Computed values

Compound & Symmetry & System & measured & Theory & Cell volume per atom [Å^3/atom] \\
\hline
Ba2NbTaO6 & P4/mmm & - & - & GGA-PBE & 14 \\
Hf$_{4}$Ni$_{7}$Ge$_{6}$ & No. 229 & +0.8% uniaxial strain along [001] & - & GGA-PBEsol & 14 \\
Hg$_{2}$BeTe$_{3}$ & No. 44 & - & - & PET-OMat-S (machine-learned potential) & 31 \\
rock-salt NaBr & Fm-3m & at 1.5 GPa & NaBr (Fm-3m) at ambient pressure: volume 26.64 Å³/atom (diffraction) & CHGNet 0.3.0+D3(BJ) (machine-learned potential) & 24 \\
Nb$_{3}$Ru$_{2}$Al$_{7}$ & No. 69 & - & - & r²SCAN & 15 \\
TaNbCN & No. 6 & -3% uniaxial strain along [100] & - & GGA-PBEsol & 13 \\
NaInB$_{2}$C$_{2}$ & No. 164 & at 3 GPa & - & GGA-PBEsol & 11 \\
ordered CdSe$_{0.5}$Te$_{0.5}$ & No. 156 & -2% uniaxial strain along [1-100] & - & PET-OMAD-S (machine-learned potential) & 31 \\